Simulation summary

GGA-PBEsol run on RbPrSe2 (R-3m) finished: average vF = 0.406 10⁵ m/s, spin polarization near the Fermi level = 100 %, highest spin moment of any atom = 1.933 μ_B
HSE12 run on FeNi7B4 (Cmm2) finished: computed VBM–CBM gap = 0.00 eV
GGA-PBEsol run on Ba2SrSn3O9 (P4/mmm) finished: volume per atom = 13.8 Å³/atom
CAM-B3LYP run on chalcopyrite MgSiAs2 finished: computed VBM–CBM gap = 4.47 eV [measured: band gap 1.83 eV]
optB88-vdW run on InBN2 (R3m) (remark: without LO-TO splitting) finished: maximum zone-center phonon frequency (no LO-TO splitting) = 1134 1/cm
HSEsol+SOC run on C8H8I4 (P21/c), on the lattice of C8H8Br4 finished: effective mass of electrons = 1.40 m0
PBE+U run on RbK2CoF5 (P4/mbm) finished: ΔHf = -2.72 eV per atom
GGA-PBEsol run on NbMnAl (P6_3/mmc), alternating spin-up and spin-down (0001) planes finished: a = 4.337 Å, c = 5.265 Å, density = 6.771 g/cm^3, average distance from each atom to its closest neighbor = 2.547 Å
SCAN+rVV10 run on Bi2AsSe2 (C2/m), at 4 GPa finished: volume per atom = 25.4 Å³/atom
r2SCAN+D3(BJ) run on HfGeSeTe3 (Cmc2_1) finished: effective mass of electrons = 0.43 m0
rev-vdW-DF2 run on La2AsBr2 (P-3m1) finished: volume per atom = 32.2 Å³/atom
WC run on NaBiCl6 (R-3m) finished: computed VBM–CBM gap = 0.65 eV
HSE06+D3 run on β-O, +1% biaxial strain parallel to (0001) finished: highest spin moment of any atom = 0.831 μ_B, strain energy Es = -0.705 meV atom⁻¹, average in-plane normal stress (+ tensile, − compressive) = 0.070 GPa
mBEEF run on Pd8Al (I4/mmm) finished: ΔHf = -0.36 eV per atom
GLLB-SC run on ScBiO4 (Cmmm) finished: effective mass of electrons = 0.33 m0
GGA-PBEsol run on body-centered cubic Ti finished: volume per atom = 16.5 Å³/atom [measured: volume 17.68 Å³/atom (298 K, diffraction)]